rVV10 predicts that W4Se5Te3 (Cm) (remark: doubtful) has an electron effective mass of 0.42 electron masses.

PBE predicts that Ag3Cu3Sn2 (Pm) (+2% uniaxial strain along [100]) has an energy relative to the unstrained cell of 0.890 meV/atom and a uniaxial stress, positive in tension of 0.750 GPa.

AM05 gives Ni2AgCuAl2 (Amm2) (+1.2% biaxial strain in the (001) plane) a calculated band gap of 0.00 eV.

PBE0@PBE gives ZnGa6SiN8 (Pm) (at 6 GPa) a calculated band gap of 4.06 eV.

LDA gives GeSi2C2Sn (Cm) (-1.5% biaxial strain in the (100) plane) a volume of 14.3 Å³ per atom.

PBE gives InGa3N2AsP (Cm) a volume of 17.5 Å³ per atom.

PBE+D3(BJ) predicts that MoSSe (P-3m1) (+3% uniaxial strain along [0001]) has a mean transverse strain of -0.109 %.

rev-vdW-DF2 gives TiSnS4 (P-3m1) a volume of 21.0 Å³ per atom.

PBE+D3(BJ) gives Sn2PtS5Se (Cm) (+3% biaxial strain in the (100) plane, other dimensions held) a mean distance to the nearest neighbour of 2.481 Å, a shortest distance from S to its first shell of neighbours of 2.392 Å and a longest distance from S to its first shell of neighbours of 2.638 Å.

PBEsol gives NiAs-type PtBi a lattice constant a of 4.366 Å, a lattice constant c of 5.485 Å, a density of 14.82 g/cm³, a mean distance to the nearest neighbour of 2.806 Å, a shortest distance from Bi to its first shell of neighbours of 2.869 Å and a longest distance from Bi to its first shell of neighbours of 2.869 Å. Experiment gives PtBi (P63/mmc) a = 4.315, c = 5.49 Å (NiAs type).

SevenNet-0 (machine-learned potential) predicts that alpha-AlF3 has a volume of 11.6 Å³ per atom. In the lab, AlF3 (R-3c) shows a volume of 10.90 Å³/atom (diffraction).

AM05 gives LaTaO4 (P-4m2) an electron effective mass of 0.83 electron masses.